- ordered In0.75Al0.25N (No. 12), +1% uniaxial strain along [010]: DFT-PBE d_max from In to its first coordination shell 2.438 Å, ⟨ε⊥⟩ -0.225 %
- In2SeS (P21/m): PET-OMAD-S+D3(BJ) (machine-learned potential) ΔEf -0.54 eV/atom
- wurtzite GaN: PET-MAD-S 1.6 (machine-learned potential) volume 11.4 A^3/atom; vs experimental value: volume 11.52 Å³/atom (diffraction)
- trigonal Cs3Sb2Br9 (No. 164): DFT-PBE volume 40.8 A^3/atom; vs experimental value: volume 37.80 Å³/atom (diffraction)
- In2Al3BN6 (No. 8): DFT-PBEsol mean bond length between the In site and its 4 nearest neighbours 2.118 Å
- Ga3AlAs4 (Pmm2): DFT-PBE (remark: doubtful) ρ 4.656 g cm⁻³
- MoO2 (Fm-3m): DFT-PBE volume 10.1 A^3/atom; vs experimental value: MoO2 (P21/c): volume 10.83 Å³/atom (diffraction)
- tetragonal GeO2: DFT-PBE (remark: doubtful) Hill-averaged shear modulus GH 122.2 GPa, E_VRH 305.0 GPa, elastic stiffness coefficient c11 256.2 GPa, elastic stiffness coefficient c12 139.9 GPa, elastic stiffness coefficient c13 151.6 GPa; vs experimental value: shear modulus 150.9 GPa (rutile, 293 K, Hill average of single-crystal elastic constants, ultrasonic pulse), Young's modulus 378 GPa (tetragonal, isotropic average), C11 337.2 GPa (rutile structure, 298 K), C12 188.2 GPa (rutile structure, 298 K), C13 187.4 GPa (rutile structure, 298 K)